Simulation summary

NaFe2IO6 in R3 | PBEsol | E_f -1.1 eV/atom
CaY2SnO6 in R3, +1.5% biaxial strain in the (10-10) plane | MACE-MPA-0 (machine-learned potential) | lowest zone-centre optic mode frequency (negative when imaginary) 134.3 1/cm
Y4InAl2N7 in R3m, on the lattice of Sc4InAl2N7 | r2SCAN | avg. NN distance rNN 2.172 Å | average nearest-neighbor distance at the 6-coordinate Y site 2.268 Å
SrCdAsI in R3̄m, rhombohedral | PET-OMat-S+D3(BJ) (machine-learned potential) | mean atomic volume 32 Å3/atom
hexagonal InGaO₃ in P6₃/mmc, hexagonal, +0.8% equibiaxial strain in (112̄0) | PBEsol | elastic strain energy 1.096 meV atom⁻¹ | mean in-plane stress σ∥ (positive = tensile) 2.130 GPa
Hf₂ZrSSe₅ in Cm, monoclinic, -1% equibiaxial strain in (001) | HSE06+D3 | lowest zone-centre optic mode frequency (negative when imaginary) 57.82 1/cm
rhombohedral BiFeO₃ in R3c, rhombohedral, +1% equibiaxial strain in (101̄0) | r2SCAN | maximum spin magnetic moment on a single atom 3.882 μ_B | elastic strain energy 0.945 meV atom⁻¹ | mean in-plane stress σ∥ (positive = tensile) 1.193 GPa; vs observed: unstrained BiFeO3 (rhombohedrally distorted perovskite, R3c): ordered moment 4.11 μB (single crystal, for Fe)
AgGaSe₂O₈ in C2/m, monoclinic, in the AgInSe₂O₈ lattice | TASK | calculated minimum vertical band gap 2.401 eV
Au3Cd in Pm-3m | optB88-vdW | mean atomic volume 19 Å3/atom; vs observed: Au3Cd (P4/mmm): volume 17.46 Å³/atom (diffraction)
cinnabar-type CdTe in P3121 | Stillinger-Weber (force field) | mean atomic volume 32 Å3/atom; vs observed: CdTe (F-43m): volume 34.01 Å³/atom (diffraction)
Mg₅SSe₄ in Immm, orthorhombic, under uniaxial strain of +2.4% in the [010] direction | PBEsol (remark: without LO-TO splitting) | highest optical phonon frequency at Γ 319 1/cm
IrPTe in P2₁3, cubic | LDA | E_f -0.5 eV/atom
NaLuBi₂O₆ in R3, rhombohedral | AK13 | calculated bandgap 1.2 eV
RhGe₂ in Fm3̄m, cubic | r2SCAN | mean atomic volume 17 Å3/atom
Mg₄SeTe₃ in I4̄2m, tetragonal | GW (G0W0 from PBE) | calculated minimum vertical band gap 3.524 eV
WPt₃Zn₂ in P4/mmm, tetragonal | LDA | density of electronic states g(E) within roughly 0.2 eV on either side of the Fermi level 0.413 states/eV per atom
TeO₂ in Fdd2, orthorhombic, +3% equibiaxial strain in (001) | rVV10 | calculated minimum vertical band gap 3.543 eV; vs observed: unstrained TeO2 (alpha-TeO2 (paratellurite), P41212): smallest direct gap 3.79 eV (powder, diffuse reflectance spectroscopy)
hcp Sc in P63/mmc | PBEsol | electron-phonon resistivity at 300 K 40 μΩ·cm; vs observed: resistivity 56.2 μΩ cm (α, 298 K)
In₂AsSb in Cm, monoclinic | vdW-DF-cx | E_f -0.1 eV/atom
Rb₂FeIr₃As₄ in C222, orthorhombic | PET-OMat-S (machine-learned potential) | mean atomic volume 23 Å3/atom
Pt8AgAu in P2/m | PBEsol | density of electronic states g(E) within roughly 0.2 eV on either side of the Fermi level 1.388 states/eV per atom | arithmetic mean of the Voigt and Reuss shear moduli 62.98 GPa | E_Hill 174.5 GPa | Hill-averaged Poisson ratio 0.385 | speed of sound (longitudinal, polycrystalline) 4.086 km/s | transverse sound velocity vt of the polycrystalline aggregate 1.765 km/s
MgAg₂SnSe₄ in I4̄2m, tetragonal | PBEsol | elastic modulus C44 18.60 GPa | Hill-averaged Poisson ratio 0.386 | speed of sound (longitudinal, polycrystalline) 3.620 km/s | transverse sound velocity vt of the polycrystalline aggregate 1.560 km/s | Debye temperature ΘD from the average sound velocity 175.4 K
CuCd₂AlS₄ in I4̄, tetragonal | r2SCAN+D4 | E_f -0.9 eV/atom
Ta2WCo in Fm-3m | SevenNet-0 (machine-learned potential) | mean atomic volume 16 Å3/atom